Calculated properties

When B2 CoGa [Pm-3m] (+1% uniaxial strain along [001]) is calculated with DFT (r2SCAN), the ρ is 9.271 g/cm³, the avg. NN distance r_NN is 2.465 Å, the smallest first-neighbour distance of gallium is 2.465 Å, the maximum first-shell bond length around gallium is 2.465 Å and the average lateral strain is -0.410 %.
We ran DFT (r2SCAN) on TaZr3Ti2N6 [P-3m1] and found that its ρ is 8.014 g/cm³, its avg. NN distance r_NN is 2.198 Å, its lattice parameter a is 3.145 Å, its cell parameter along the c axis is 15.34 Å and its mean distance d_avg of the 6 nearest atoms from the Ta site is 2.196 Å.
We ran DFT (r2SCAN) on orthorhombic MoAl3 [Fmmm] and found that its ρ is 4.930 g/cm³, its avg. NN distance r_NN is 2.670 Å and its Mo–neighbour distance averaged over the 12 closest atoms is 2.767 Å.
We ran DFT (r2SCAN) on tetragonal Ba2CrNbS4O2 [I4/mmm] (remark: not the ground state) and found that its ρ is 4.950 g/cm³, its avg. NN distance r_NN is 2.392 Å, its lattice parameter a is 7.031 Å, its cell parameter along the c axis is 7.869 Å, its O–neighbour distance averaged over the 2 closest atoms is 1.967 Å and its S–neighbour distance averaged over the 2 closest atoms is 2.486 Å.
We ran DFT (r2SCAN) on rhombohedral In4GaAsBi4 [R3m] and found that its ρ is 6.802 g/cm³, its avg. NN distance r_NN is 2.788 Å, its lattice parameter a is 4.629 Å, its cell parameter along the c axis is 56.83 Å and its mean distance d_avg of the 4 nearest atoms from the Bi site is 2.864 Å.
We ran DFT (PBEsol) on monoclinic Sr4SnPbO8 [C2/m] and found that its ρ is 6.206 g/cm³, its avg. NN distance r_NN is 2.167 Å, its lattice parameter a is 12.36 Å, its b-axis lattice constant is 5.811 Å, its cell parameter along the c axis is 5.995 Å and its β (conventional cell) is 90.20 °.
When cubic VCu3 [Pm-3m] is calculated with DFT (r2SCAN), the ρ is 7.963 g/cm³, the avg. NN distance r_NN is 2.612 Å, the lattice parameter a is 3.693 Å and the mean distance d_avg of the 12 nearest atoms from the Cu site is 2.612 Å.
When tetragonal MgNbGa2 [P4/mmm] is calculated with DFT (r2SCAN), the ρ is 6.470 g/cm³, the avg. NN distance r_NN is 2.829 Å, the lattice parameter a is 4.125 Å, the cell parameter along the c axis is 3.871 Å and the mean distance d_avg of the 12 nearest atoms from the Nb site is 2.858 Å.
We ran DFT (PBEsol) on hexagonal BaPd5 [P6/mmm] and found that its ρ is 9.920 g/cm³, its avg. NN distance r_NN is 2.758 Å, its lattice parameter a is 5.468 Å, its cell parameter along the c axis is 4.328 Å and its mean distance d_avg of the 18 nearest atoms from the Ba site is 3.377 Å. In the lab, BaPd5 (P6/mmm) shows a density of 9.66 g/cm³ (CaCu5 type, X-ray density, X-ray powder diffraction) and a = 5.503, c = 4.351 Å (powder X-ray diffraction).
When Sn7Se5Te2 [R-3m] is calculated with DFT (r2SCAN), the ρ is 6.139 g/cm³, the avg. NN distance r_NN is 3.047 Å, the lattice parameter a is 4.330 Å, the cell parameter along the c axis is 74.02 Å and the mean distance d_avg of the 6 nearest atoms from the Sn site is 3.060 Å.
We ran DFT (r2SCAN) on tetragonal KCu2As2 [I4/mmm] and found that its ρ is 5.616 g/cm³, its avg. NN distance r_NN is 2.643 Å, its lattice parameter a is 4.271 Å, its cell parameter along the c axis is 10.24 Å and its mean distance d_avg of the 4 nearest atoms from the Cu site is 2.482 Å.
We ran DFT (r2SCAN) on Sc4IrPd3 [P4/mmm] and found that its ρ is 8.192 g/cm³, its avg. NN distance r_NN is 2.825 Å, its lattice parameter a is 3.232 Å, its cell parameter along the c axis is 13.41 Å and its mean distance d_avg of the 8 nearest atoms from the Ir site is 2.803 Å.
When LaYCu2Ga6 [Amm2] is calculated with DFT (r2SCAN), the ρ is 7.004 g/cm³, the avg. NN distance r_NN is 2.540 Å, the lattice parameter a is 5.931 Å, the b-axis lattice constant is 5.915 Å, the cell parameter along the c axis is 10.45 Å and the avg. 1NN shell distance (Ga site) is 2.418 Å.
When trigonal Mg3AuCu2 [P-3m1] is calculated with DFT (r2SCAN), the ρ is 6.876 g/cm³, the avg. NN distance r_NN is 2.706 Å, the lattice parameter a is 4.483 Å, the cell parameter along the c axis is 5.508 Å and the mean distance d_avg of the 8 nearest atoms from the Au site is 2.755 Å.
When orthorhombic BaAgSnSb [Cmcm] is calculated with DFT (r2SCAN), the ρ is 6.690 g/cm³, the avg. NN distance r_NN is 3.027 Å, the lattice parameter a is 4.881 Å, the b-axis lattice constant is 19.82 Å, the cell parameter along the c axis is 4.986 Å and the mean distance d_avg of the 5 nearest atoms from the Ag site is 2.841 Å.
We ran DFT (PBEsol) on cubic CrMn2Ni [Fm-3m] (under biaxial strain of +2.4% in the (001) plane) (remark: doubtful) and found that its ρ is 7.997 g/cm³, its avg. NN distance r_NN is 2.461 Å, its smallest first-neighbour distance of manganese is 2.461 Å, its maximum first-shell bond length around manganese is 2.461 Å and its ε_⊥ (normal to the (001) plane) is -2.894 %.